| formula | symmetry | case | experiment | theory | remark | mean atomic volume [Å³/atom] |
|---|---|---|---|---|---|---|
| Al2 As3 In2 P1 | P-4m2, No. 115 | - | - | rev-vdW-DF2 | - | 25.7 |
| Rh-Zn compound Rh5Zn | P4/mmm, No. 123 | (001) plane strained biaxially by +2.4% | - | GGA-PBEsol | - | 13.7 |
| V-Pd compound V3Pd4 | P6/mmm, No. 191 | - | - | r²SCAN | - | 14.1 |
| Sr-Ca-Pt-Ga compound SrCaPt2Ga | C2, No. 5 | - | - | r²SCAN | - | 22.4 |
| As1 Cl1 S1 | P6_3mc, No. 186 | - | - | DFT-LDA | - | 21.2 |
| lead silicide PbSi3 | C2/m, No. 12 | - | - | r²SCAN | - | 24.3 |
| Ca2NiN2 | I4/mmm | - | volume = 15.56 Å³/atom (297 K, diffraction) | r²SCAN | - | 15.3 |
| Br5 Rb2 S1 Ta1 | I4mm, No. 107 | - | - | r²SCAN | - | 32.7 |
| lead cadmium telluride PbCdTe2 | P3m1, No. 156 | - | - | rVV10 | - | 35.6 |
| Cu2 S3 Si1 Te1 Zn1 | Cm, No. 8 | - | - | r2SCAN+rVV10 | - | 19.6 |
| K2 Na2 S3 Se1 Zr1 | Cm, No. 8 | - | - | r²SCAN | - | 35.4 |
| Cd4 Hg1 S4 Te1 | Imm2, No. 44 | (001) plane strained biaxially by +2% | - | DFT-LDA | - | 26.3 |
| Cd1 Hg1 Se1 Te1 | R3m, No. 160 | - | - | DFT-LDA | - | 30.8 |
| Ru-Co-Ni compound RuCo3Ni2 | P3m1, No. 156 | - | - | HSE | doubtful | 12.3 |
| B2 In1 Mo4 P1 | P-6m2, No. 187 | - | - | HSE | - | 13.7 |
| In2CF2 | P-3m1 | - | - | HSE | - | 13.1 |
| AlZrSiN | P63mc | - | - | r²SCAN | - | 13.5 |
| Cd3Zn2Te5 | I-4m2 | - | - | PET-OMat-S (machine-learned potential) | - | 33.5 |
| magnesium lanthanum copper phosphide Mg2LaCuP3 | P6_3/mmc, No. 194 | - | - | GGA-PBEsol | - | 21.7 |
| Sr-Ca-In-Bi compound SrCa2In3Bi6 | C2/m, No. 12 | - | - | PET-MAD-S 1.6 (machine-learned potential) | - | 30.3 |
| Zn-Cu compound Zn5Cu4 | I4/mmm, No. 139 | at p = 16 GPa | - | SevenNet-l3i5 (machine-learned potential) | - | 11.9 |
| Ga1 In1 Sb2 Te6 | Imm2, No. 44 | - | - | SG4 | - | 28.8 |
| calcium oxide CaO | - | - | volume = 13.92 Å³/atom (298 K, diffraction) | DFT-LDA | - | 13.0 |
| yttrium aluminum carbide YAlC | Cmcm, No. 63 | - | - | GGA-PBEsol | - | 16.0 |
| Hg5S3Te2 | Imm2 | - | - | PET-OMat-S (machine-learned potential) | - | 30.6 |
| thortveitite-type In2Ge2O7 | C2/m, No. 12 | (001) plane strained biaxially by +0.5% | unstrained In2Ge2O7 (C2/m): volume = 12.54 Å³/atom (diffraction) | PET-OMAD-S (machine-learned potential) | - | 13.1 |
| TiMoCN | Pmm2 | - | - | r²SCAN | - | 10.2 |
| CrRh4 | I4/m | - | - | r²SCAN | - | 13.6 |
| Cs3RbCu2AsP | Pm | - | - | r²SCAN | - | 33.1 |
| iron cobalt nickel boride FeCo2NiB2 | Fmm2, No. 42 | - | - | HSE | - | 9.1 |
| Mg-Nb-Zn compound Mg2NbZn3 | P4/mmm, No. 123 | - | - | HSE | - | 17.0 |
| Sc-Pd-Al compound Sc2PdAl6 | P-3m1, No. 164 | - | - | optB88-vdW | - | 17.8 |